Experiment gives Ta2MgO6 (P42/mnm) a volume of 11.38 Å³/atom (diffraction). TPSS gives Ta$_{2}$MgO$_{6}$ (space group P4$_{2}$/mnm) a volume per atom of 11.6 Å³/atom.